Simulation summary

Compound	Space group	Case	measured	Method	Remark	Result
N	Immm, orthorhombic	-	-	r²SCAN+D3(BJ)	-	median of the optical transition energies 11.80 eV
Hf6NiAs2	P-62m, hexagonal	-	-	hybrid DFT (HSE06)	-	formation energy from the elements -0.74 eV per atom
Cu2Sb-type MnAlGe	P4/nmm, tetragonal	-0.75% biaxial strain in the (001) plane	unstrained MnAlGe (Cu2Sb type, P4/nmm): saturation moment per atom 0.567 μB (spontaneous moment)	hybrid DFT (HSE06)	-	magnetic moment per atom 1.02 μB/atom
Sb2InSn	P4/mmm, tetragonal	-	-	hybrid DFT (HSE06)	-	K0 57 GPa
Sc3Cu4	I4/mmm	-	-	MACE-MPA-0 (machine-learned potential)	-	formation energy from the elements -0.20 eV per atom
CuCoSe2	P-4m2, tetragonal	-	-	optB88-vdW	not the ground state	average volume per atom 19.9 Å³ per atom
TaC	P-62m	-2% biaxial strain in the (10-10) plane	unstrained TaC (Fm-3m): volume 11.04 Å³/atom (diffraction)	DFT (r2SCAN)	-	average volume per atom 12.0 Å³ per atom
NaGaW2O8	P-3m1, trigonal	-	-	MS0	-	average volume per atom 14.5 Å³ per atom